Crystal, Symmetry, Case, Method, Remark, Result, experiment
MgOsO3, R-3, -, DFT (PBE), -, total magnetic moment per atom 0.20 μB/atom, -
indium gallium sulfide InGaS₃, "R3̄, no. 148", under uniaxial strain of -0.75% in the [0001] direction, HSE06@PBE, -, calculated minimum direct band gap 1.326 eV, unstrained InGaS3 (P61): band gap = 2.73 eV (imaging spectroscopic ellipsometry)
MgSnSe2, P4/nmm, -, DFT (LDA), -, calculated minimum direct band gap 0.528 eV, -
LaBiAl2O6, Fm-3m, -, SevenNet-l3i5 (machine-learned potential), without LO-TO splitting, highest phonon wavenumber at q = 0 (without LO–TO splitting) 748 cm-1, -
lead hafnium hydride PbHfH₆, "R3̄m, no. 166", -, PW91, -, DOS within ~0.2 eV of EF 0.142 states/eV per atom, -
wurtzite GaSb, -, -, vdW-DF-cx, -, atomic volume 29.6 Å³/atom, -
indium gallium titanium antimonide In₂Ga₃TiSb₆, "Pmm2, no. 25", -, DFT (PBE), -, atomic volume 32.9 Å³/atom, -
GeSi2N4, Pm, "+2.4% biaxial strain in the (100) plane, other dimensions held", PBE0@PBE, -, calculated minimum direct band gap 5.392 eV, -